Computed values

## orthorhombic Cs₂SnSe₃ (Cmcm)
AM05 results
mean atomic volume: 39.0 A^3/atom
experiment: Cs2SnSe3 (C2/m): volume = 41.20 Å³/atom (diffraction)

## trigonal SrMg₂P₂ (P-3m1), +0.8% axial strain in the [0001] direction
N12-SX results
mean atomic volume: 22.8 A^3/atom

## orthorhombic ordered ZnS₀.₈Te₀.₂ (Imm2)
Stillinger-Weber (force field) results
mean atomic volume: 21.7 A^3/atom

## monoclinic Sc₂CuAgSe₄ (Cm), at a pressure of 1.5 GPa
MS-B86bl results
mean atomic volume: 21.9 A^3/atom

## orthorhombic CdHg₃ZnSe₅ (Imm2), at a pressure of 2 GPa
LDA results
mean atomic volume: 25.8 A^3/atom

## Sc2S (P-3m1), +1.2% uniaxial strain along [1-100]
PBEsol results
mean atomic volume: 20.1 A^3/atom

## tetragonal MgAg₂SiS₄ (P-42m)
PET-OMAD-S (machine-learned potential) results
mean atomic volume: 21.1 A^3/atom

## Ba3MgO (Pm-3m)
PBEsol results
mean atomic volume: 33.2 A^3/atom